Compound & Space group & System & Theory & Remark & Result & lab value \\
\hline
Ba$_{4}$BiI$_{5}$ & Immm & - & PBEsol & without LO-TO splitting & highest zone-center phonon frequency 115 cm⁻¹ & - \\
In$_{2}$Te$_{3}$ & R$\bar{3}$c & - & r2SCAN & - & volume 32.8 Å³ per atom & In2Te3 (F-43m): volume = 35.18 Å³/atom (diffraction) \\
Ba$_{2}$IrPt$_{3}$Ge$_{4}$ & P$\bar{4}$m2 & neutral Ba self-interstitial, pure-element reservoirs, 30-atom supercell & HSE06 & doubtful: it includes the strain energy of another functional's geometry & formation energy 3.20 eV & - \\
RhAsS & P2$_{1}$3 & - & HSE06 & - & formation energy -0.86 eV per atom & - \\
Heusler ScPd2Sn & Fm-3m & Ti substituting for Sc, 1 in 8 & AM05 & - & density of states within about 0.4 eV of the Fermi level 0.492 states/eV per atom & - \\
TiNbWAl & F-43m & (110) surface, 6.7 Å film & PBEsol & - & density of states within about 0.2 eV of the Fermi level 0.798 states/eV per atom & - \\
Sc$_{3}$O & P6$_{3}$22 & - & PBEsol & - & elastic constant C33 171.7 GPa; elastic constant C44 53.76 GPa; Poisson's ratio (Hill average) 0.257; longitudinal speed of sound in a polycrystal 6.643 km/s; transverse speed of sound in a polycrystal 3.798 km/s; elastic Debye temperature 486.0 K & - \\
Ti$_{3}$Pt$_{2}$Zn & Pmma & - & LDA & doubtful & largest spin moment on one atom 0.000 μB & - \\
GeO2 & Pnma & (100) surface, 9.7 Å film & optB86b-vdW & - & computed smallest direct gap 2.849 eV & bulk GeO2 (rutile, P42/mnm): band gap = 4.68 eV \\
MoRu$_{2}$ & P6$_{3}$/mmc & - & PBEsol & - & density of states within about 0.2 eV of the Fermi level 0.933 states/eV per atom & - \\
AcAt$_{3}$ & - & (0001) thin film, slab thickness of about 12 Å & HSE06 & - & computed band gap 3.16 eV & - \\
AgNCO & P2$_{1}$/m & neutral C antisite on the N site, 32 atoms/cell & GW (G₀W₀@r²SCAN) & - & computed widest gap near the Fermi level 1.829 eV; computed gap between filled and empty levels 1.782 eV & - \\
AgGaTe2 & R3m & (11-20) surface, 6.7 Å film & PBEsol & - & computed smallest direct gap 0.304 eV & bulk AgGaTe2 (chalcopyrite, I-42d): band gap = 1.32 eV (300 K) \\
Pd$_{2}$Se$_{3}$ & Cmcm & 2D sheet, 2 layers thick & rVV10 & - & cleavage energy 0.44 J/m² & - \\
MgYZn4 & P6/mmm & - & HISS & - & density of states within about 0.4 eV of the Fermi level 0.391 states/eV per atom & - \\
MgLa2Pd3As4 & P-4m2 & neutral La vacancy, 40-atom cell, from the pure elements & r²SCAN+SOC & doubtful: it includes the strain energy of another functional's geometry & formation energy 3.86 eV & - \\
MnGa$_{4}$ & R$\bar{3}$m & vanadium on the Ga site, 1 of 24 replaced & r2SCAN & - & density of states within about 0.4 eV of the Fermi level 0.281 states/eV per atom; spin polarisation near the Fermi level 2.91 %; net spin moment of the cell 2.672 μB; largest spin moment on one atom 2.275 μB & - \\
Mg$_{3}$La$_{3}$Pt$_{2}$Pd(10$\bar{1}$0) surface & P$\bar{6}$2m & film 13.2 angstroms in thickness & r²SCAN+SOC & - & density of states within about 0.2 eV of the Fermi level 0.762 states/eV per atom & - \\
BaPd2Al & Pmmn & - & PBEsol & - & volume 23.3 Å³ per atom & - \\
Mg$_{2}$NbRh$_{4}$In & P4/mmm & Au on the Rh site, 1 of 16 replaced & r2SCAN & - & density of states within about 0.4 eV of the Fermi level 0.427 states/eV per atom & - \\
Hf$_{3}$Zr$_{3}$CN$_{5}$ & Pmm2 & As on the N site (site 3 of 5), 1 of 10 replaced & r2SCAN & - & lattice constant a 3.288 Å; lattice constant b 4.654 Å; lattice constant c 9.943 Å; mean distance from the doped site to its 6 nearest neighbours 2.529 Å; change in volume per atom 5.787 % & - \\
AuGeP2 & I-42d & (110) surface, 7.8 Å film & HSE06 & doubtful: it includes the strain energy of another functional's geometry & surface energy 0.48 J/m² & - \\
NiAs-type AlAs & P63/mmc & Li substituting for Al, 1 in 18 & r2SCAN & doubtful & density of states within about 0.4 eV of the Fermi level 0.300 states/eV per atom & - \\
Ti$_{6}$CSb$_{2}$(101) surface & Fm$\bar{3}$m & film 4.8 angstroms in thickness & r2SCAN & - & work function 4.07 eV & - \\